First-principles data

Y2Cu6Zn11 intermetallic (R-3m, #166) was studied in r2SCAN, where its highest Γ-point phonon frequency without LO–TO splitting equals 274 1/cm, its frequency of the lowest-lying optical mode equals 70 1/cm and its vibrational frequency of yttrium moving in phase with its own copies equals 135 1/cm.
Sc2Mg intermetallic (P6/mmm, #191) was studied in r2SCAN, where its net magnetization equals 0.00 μB per atom.
Within DD-r2SCANH with spin-orbit coupling, ordered Cs0.5K0.5NbO3 (R3m, #160) is found to have a smallest vertical gap relative to the band gap Eg, both from DD-r2SCANH of 0.03 eV.
Within r2SCAN+rVV10, RbKSe3 (rubidium potassium selenide) (Cmc2_1, #36) is found to have an E_form of -0.96 eV per atom.
Within r2SCAN with independent particles and HSE06's gap, RbBe2F5 (rubidium beryllium fluoride) (C2, #5) (gap: HSE06, wavelength: 589, thickness: 500) is found to have an ion-clamped dielectric constant within the independent-particle approximation (IPA) of 1.78.
Within r2SCAN+rVV10, Cs6Ge3Br2Cl10 (Cm, #8) is found to have a cell volume per atom of 34.8 Å³ per atom.
Si17N21 (C2/m, #12) was studied in r2SCAN, where its me* equals 1.00 m_0.
Within r2SCAN, RuOsSi2 (ruthenium osmium silicide) (P2_1, #4) is found to have a cell volume per atom of 13.2 Å³ per atom.
Within r2SCAN, Sm4O4Se3 (Amm2, #38) is found to have a cell volume per atom of 19.2 Å³ per atom. In the lab, it shows a volume of 19.02 Å³/atom (293 K, diffraction).
Within r2SCAN, Hf2SnC MAX phase (P6_3/mmc, #194) is found to have a pressure coefficient dν/dP of the highest optical mode at Γ of 4.58 cm⁻¹ per GPa, a Gruneisen parameter of the highest-frequency Gamma-point phonon of 1.15, a pressure-induced shift rate of the highest-frequency Raman peak of 1.62 cm⁻¹ per GPa, a lowest Grüneisen coefficient of Brillouin-zone-centre vibrations with frequencies exceeding 50 cm⁻¹ of 0.80, a bulk modulus from hydrostatic compression of 147 GPa and a highest Γ-point phonon frequency without LO–TO splitting of 583 1/cm.
Within r2SCAN, MgVN2 (magnesium vanadium nitride) (R-3m, #166) is found to have a compression modulus of 230 GPa.
PdBrCl (P3m1) was studied in HSE06, where its theoretical band gap equals 2.20 eV.
Within r2SCAN, La2InSiH3 (Amm2, #38) is found to have a D_calc of 5.92 g/cm³, an atomisation energy per atom of 3.81 eV per atom and an electronic density of states at the Fermi level N(EF) of 0.095 per eV per atom.
Li3GaAs2 (lithium gallium arsenide) (Cmce, #64) was studied in r2SCAN, where its net magnetization equals 0.00 μB per atom.
Ba2P2Se6 (P21/c) was studied in G0W0 from r2SCAN (with r2SCAN's spin-orbit coupling added), where its theoretical min. direct gap (G0W0, incl. SOC) equals 3.80 eV and its theoretical G0W0+SOC direct–fundamental gap difference equals 0.13 eV.
Zn2PCl (Pna2_1, #33) was studied in r2SCAN, where its net magnetization equals 0.00 μB per atom.
NaAu(IO3)4 (P1, #1) was studied in HSE06, where its theoretical band gap equals 3.60 eV. Experimentally, it has a band gap of 2.6 eV.
Within r2SCAN, from the Fermi surface, In5Sn3 intermetallic (Cmcm, #63) is found to have an average plasma frequency ωp of 4.23 eV.
OsRhAl2 intermetallic (Fm-3m, #225) was studied in PBEsol, where its electron-phonon resistivity at 300 K along the direction of highest conductivity equals 2.77 μΩ-cm, its ρ_max/ρ_min over crystal directions equals 1.00, its ρph(77 K) from Ziman's resistivity formula equals 0.35 μΩ-cm, its phonon-limited (1/ρ)(dρ/dT) at T = 300 K equals 0.39 % per K, its Drude scattering time τ at 300 K equals 38.8 fs and its DFT-PBEsol intraband plasma frequency equals 6.74 eV.
Ra2P2S6 (R-3m, #166) was studied in r2SCAN+rVV10, where its cell volume per atom equals 25.7 Å³ per atom.
BaBiPo2Te (P4/nmm, #129) was studied in r2SCAN+rVV10, where its net magnetization equals 0.00 μB per atom.
RbBa4Zn2Al3Bi (P-6m2, #187) was studied in r2SCAN, where its D_calc equals 4.89 g/cm³, its atomisation energy per atom equals 2.68 eV per atom and its electronic density of states at the Fermi level N(EF) equals 0.127 per eV per atom.
CaBePH (P3m1, #156) was studied in HSE06, where its theoretical smallest valence-to-conduction band separation at the same k-point equals 3.05 eV, its D_calc equals 2.50 g/cm³ and its energy above the lowest-energy combination of other phases equals -92 meV atom⁻¹.
BaNi2Si2 (barium nickel silicide) (I4/mmm, #139) was studied in r2SCAN, where its width of the spectral range with hyperbolic behavior equals 0.00 eV, its chroma C* equals 16, its lightness L* equals 74, its a* equals 9, its b* equals 13 and its minimum ħω_p over polarizations equals 3.49 eV.